DFT results

## Mo4IrRhCu2 in P4/mmm
mBEEF results
atomic volume: 13.9 Å3/atom

## In5LaLi in P4/mmm
BEEF-vdW results
density of states N(E) averaged over approximately E_F ± 0.2 eV: 0.472 states/eV per atom

## ilmenite-type ZnSnO3 in R-3, -3% uniaxial strain along [0001], other dimensions held
mBJ results
remark: doubtful
hole effective mass m_h* harmonically averaged over directions: 3.193 m_0

## LaSSb in Pmmn, cell parameters taken from LaAsS
hybrid DFT (HSE06) results
remark: doubtful
density of states N(E) averaged over approximately E_F ± 0.4 eV: 0.061 states/eV per atom

## Pb5Se6Sn in P-3m1, uniaxial ε_[0001] = +3%, ε_⊥ = 0
GFN1-xTB (tight binding) results
energy relative to the unstrained structure: 8.569 meV per atom
uniaxial tensile stress (negative in compression): 3.584 GPa

## AsGeSe in Pnna
r²SCAN+rVV10 results
enthalpy of formation: -0.20 eV/atom

## WMo3Se3Te5 in P3m1, +1.5% biaxial strain in the (0001) plane
HSE03 results
calculated minimum direct band gap: 0.866 eV

## Al4As4TeZn in R3m
DFT-PBEsol results
θ_D from elastic constants: 336.2 K

## LaNiO3 in R-3c, +3% isotropic strain within the (0001) plane
DFT-PBEsol results
density of states N(E) averaged over approximately E_F ± 0.2 eV: 0.436 states/eV per atom
energy relative to the unstrained structure: 17.20 meV per atom
mean in-plane stress (negative in compression): 8.369 GPa

## CuP2Si in I-42d, uniaxial ε_[100] = -3.6%, ε_⊥ = 0
PET-OMAD-S (machine-learned potential) results
energy relative to the unstrained structure: 8.050 meV per atom
uniaxial tensile stress (negative in compression): -4.157 GPa

## C10H8Cl2F2N2Pt in P-1, external pressure of 1.5 GPa
r²SCAN+D3(BJ) results
atomic volume: 10.6 Å3/atom
lab value: C10H8Cl2F2N2Pt (P-1) at ambient pressure: volume 11.95 Å³/atom (150 K, diffraction)

## Hf8NiCo3 in P4/mmm
optPBE-vdW results
magnetic moment: 0.12 μ_B/atom

## MgAg6Al in P4/mmm
DFT (r2SCAN) results
density of states N(E) averaged over approximately E_F ± 0.2 eV: 0.279 states/eV per atom

## C18H14N2S4 in P21/c
mTASK results
calculated bandgap energy: 2.74 eV

## Cs2F6NNa in Fm-3m, external pressure of 6 GPa
DD-PBE0 results
calculated minimum direct band gap: 5.955 eV

## InTi2 in Cmcm
DFT (r2SCAN) results
enthalpy of formation: -0.21 eV/atom

## FeOSe in P21/c
PBEsol+DMFT results
instantaneous d-shell moment (maximum over sites): 1.359 μB

## S3Sc2Y in P-3m1, uniaxial strain ∥ [11-20]: -1%
DFT-PBEsol results
calculated bandgap energy: 0.00 eV

## Ni3Cu3Ga2 in Pmmm
DFT (r2SCAN) results
ρ_calc: 9.132 g/cm3
avg. NN distance r_NN: 2.492 Å
a: 3.624 Å
lattice parameter b: 3.677 Å
length of lattice vector c: 6.908 Å
mean distance d_avg of the 12 nearest atoms from the Ni site: 2.531 Å

## CoSiV in F-43m
DFT-PBEsol results
atomic volume: 12.8 Å3/atom
lab value: CoSiV (Pnma): volume 12.23 Å³/atom (293 K, diffraction)

## Co4NiRhRu2 in P4/mmm
DFT (r2SCAN) results
remark: doubtful; without LO-TO splitting
highest Γ-point phonon frequency: 243 1/cm

## Al4FeMn3 in P4/mmm, uniaxial strain ∥ [001]: -1.5%
DFT-PBEsol results
average Poisson strain: 0.584 %

## CGe3Si6 in R3m
HLE17 results
calculated bandgap energy: 0.00 eV

## CaCoNiSi2 in I-4
DFT (LDA) results
magnetic moment: 0.00 μ_B/atom